Calculated properties

Within MACE-MPA-0 (machine-learned potential), orthorhombic MnFeNi6 in Pmm2, #25 is found to have a volume of 11.3 Å³ per atom.
Within r2SCAN+D3(BJ), K2AgF4 in C2/m is found to have a ΔEf of -2.26 eV per atom.
Within r²SCAN, orthorhombic YSc2N3 in Cmcm, #63 is found to have a ΔEf of -1.97 eV per atom.
In experiments on unstrained FeVO4 (P-1), the ordered moment is 4.51 μB (for Fe, the largest of three sites, along the ellipse's major axis, at 2 K, by neutron diffraction). iron vanadate-II (applied [010]–[001] shear of +1.5%) was studied in GGA-PBEsol, where its largest atomic spin magnetic moment equals 3.849 μ_B, its strain energy per atom equals 0.520 meV per atom and its stress in shear equals 0.940 GPa.
As measured, Pr2O3 (P-3m1) has a = 3.857, c = 6.012 Å (hexagonal) and a density of 6.9 g/cm³ (hexagonal, 298 K). Within GGA-PBE, A-type praseodymium(III) oxide is found to have a lattice parameter a of 3.832 Å, a unit cell dimension c of 6.012 Å, a density of 7.164 g/cc, an average distance from each atom to its closest neighbor of 2.376 Å, a shortest Pr–neighbor distance in the first coordination shell of 2.306 Å and a longest Pr–neighbour distance in the first coordination sphere of 2.655 Å.
Within LDA, orthorhombic ZrGe2SiO8 in Cmm2, #35 is found to have a density of 5.659 g/cc, an average distance from each atom to its closest neighbor of 1.837 Å, a lattice parameter a of 6.201 Å, a b-axis length of 6.358 Å, a unit cell dimension c of 5.844 Å and an average nearest-neighbor distance at the 6-coordinate Zr site of 2.037 Å.
Within GGA-PBE, Cd5STe4 in R3m is found to have a lattice parameter a of 4.586 Å, a unit cell dimension c of 56.17 Å, a density of 5.378 g/cc and an average distance from each atom to its closest neighbor of 2.773 Å.
Experiment gives unstrained SrSnO3 (Pnma) a volume of 13.13 Å³/atom (diffraction). Within rigid-ion Morse (force field), tetragonal strontium stannate in P4/mbm, #127 ((001) biaxial strain, ε = +1.6%) is found to have a volume of 13.7 Å³ per atom.
monoclinic zinc thiogallate in C2, #5 was studied in GGA-PBEsol, where its volume equals 20.6 Å³ per atom.
Within r²SCAN, orthorhombic Hf3SiO8 in Immm, #71 ((100) biaxial strain, ε = -2.25%) is found to have a longest Si–neighbour distance in the first coordination sphere of 1.865 Å and a strain component in the direction normal to (100) of 1.419 %.
In the lab, unstrained SiC (3C (zinc blende), F-43m) shows a highest zone-centre phonon of 797.5 cm⁻¹ (292 K, FTIR reflectance). Within AM05, 2H-silicon carbide in P63mc, #186 ((10-10) biaxial strain, ε = +2.4%) (remark: without LO-TO splitting) is found to have a highest optical phonon frequency at Γ of 793 1/cm.
Co2Ni3Si10 in I4/mmm (-1.5% biaxial strain in the (001) plane) was studied in SevenNet-0 (machine-learned potential), where its volume equals 13.1 Å³ per atom.
Within PBEsol+D3, monoclinic BiSbTe3 in P21/m, #11 (remark: doubtful: the gap is so narrow that the bands may be crossed or inverted) is found to have a theoretical bandgap of 0.10 eV.
A 2D sheet of BiSbSe3 (ε_biax = +1.2% in plane) was studied in HSE, where its theoretical bandgap equals 1.05 eV.
Within GGA-PBEsol, tetragonal LaYAl2O6 in I-42m, #121 (P = 4.5 GPa) is found to have a lattice parameter a of 5.217 Å, a unit cell dimension c of 7.496 Å, a density of 6.149 g/cc, an average distance from each atom to its closest neighbor of 1.980 Å, a shortest Al–neighbor distance in the first coordination shell of 1.874 Å and a longest Al–neighbour distance in the first coordination sphere of 1.883 Å.
Within revPBE, orthorhombic PdAuPb8 in C222, #21 (remark: doubtful) is found to have a near-Fermi-level density of states (DOS, window half-width ≈ 0.2 eV) of 0.553 states/eV per atom.
cesium silver indium chloride double perovskite ((001) biaxial strain, ε = +3%) was studied in PBE0@PBE, where its theoretical bandgap equals 2.91 eV.
Within PET-OMat-S (machine-learned potential), Ru5Rh in P-6m2 is found to have a ΔEf of 0.00 eV per atom.
In the lab, TiN (Fm-3m) shows a volume of 9.51 Å³/atom (diffraction). Within r2SCAN+D3(BJ)-ATM, rock-salt TiN in Fm-3m is found to have a volume of 9.4 Å³ per atom.
Within GGA-PBEsol, orthorhombic Al5N2P3 in Imm2, #44 is found to have a theoretical bandgap of 0.00 eV.
Within CHGNet 0.3.0 (machine-learned potential), rhombohedral AlB5N6 in R3, #146 (P = 6 GPa) is found to have a volume of 6.5 Å³ per atom.
Within PBE+U, hexagonal EuTiGe3O9 in P-6c2, #188 is found to have a largest atomic spin magnetic moment of 6.740 μ_B.
Within GGA-PBEsol, hexagonal Nb4AlN3 in P63/mmc, #194 is found to have a density of 7.478 g/cc, an average distance from each atom to its closest neighbor of 2.246 Å, a lattice parameter a of 3.058 Å, a unit cell dimension c of 24.16 Å and an average distance from the Nb site to its first coordination shell of 2.176 Å.
Within GGA-PBEsol, post-perovskite calcium iridate is found to have a near-Fermi-level density of states (DOS, window half-width ≈ 0.2 eV) of 0.568 states/eV per atom, a spin polarisation of the electronic states near the Fermi level of -9.57 % and a largest atomic spin magnetic moment of 0.230 μ_B.